Computed values

ordered In0.25Al0.75P0.5Sb0.5 (space group #160) by LAK (remark: doubtful: it includes the strain energy of another functional's geometry) → ΔHf -0.38 eV/atom
AlPbGeH (space group #156) by DFT (PBEsol) → volumetric mass density 6.976 g/cm3, nearest-neighbor distance averaged over all atoms 2.114 Å, lattice parameter along the a axis 4.220 Å, c-axis length 4.750 Å, average Pb-site bond length (3 nearest neighbors) 2.477 Å
Cd3SnSe2Te2 (space group #12) by PET-OMAD-S (machine-learned potential) → cell volume per atom 25.5 Å³ per atom
Ga2PC2 (space group #139), same cell size and shape as Ga2BC2 by DFT (PBEsol) → nearest-neighbor distance averaged over all atoms 1.794 Å, average P-site bond length (2 nearest neighbors) 1.662 Å
Ga4Au3Ba (space group #123) by PET-OMat-S (machine-learned potential) → cell volume per atom 22.4 Å³ per atom
Pd4LaCaGe4 (space group #12), uniaxial strain ∥ [010]: -1.5% by DFT (PBEsol) → cell volume per atom 18.7 Å³ per atom
beryllium sulfate (space group #216) by PBE+D3(BJ) (remark: doubtful) → directionally averaged hole effective mass (harmonic mean) 1.813 m₀
Zn4Te2SSe (space group P1) by PBE+D4 (remark: doubtful: it includes the strain energy of another functional's geometry) → configurational energy (Amm2 ordering taken as zero) -2.378 meV atom⁻¹
AlFeBi2O6 (space group #225) by DFT (PBEsol) (remark: doubtful) → total magnetic moment per atom 0.10 μB/atom
CuMn2Ba2O5 (space group #65) by PBE+U → cell volume per atom 16.6 Å³ per atom
TaMoSe4 (space group #187) by rev-vdW-DF2 (remark: doubtful: it includes the strain energy of another functional's geometry) → ΔHf -0.72 eV/atom
Hf3TiW8 (space group R3m) by DFT (PBEsol) → cell volume per atom 17.7 Å³ per atom
AlVS3 (space group #155) by DFT (PBEsol) (remark: doubtful) → maximum spin magnetic moment on a single atom 1.613 Bohr magnetons
zinc-blende aluminum nitride, P = 3 GPa by optB88-vdW → cell volume per atom 10.6 Å³ per atom; vs observed: AlN (P63mc) at ambient pressure: volume 10.43 Å³/atom (diffraction)
ordered Hf0.25Zr0.75Se2 (space group #164), under biaxial strain of +1.6% in the (0001) plane by r2SCAN+rVV10 → cell volume per atom 26.1 Å³ per atom
Sn2GeCdO4, ultrathin sheet, same cell size and shape as Sn2GeZnO4 by HSE06@PBE → theoretical smallest direct gap 2.034 eV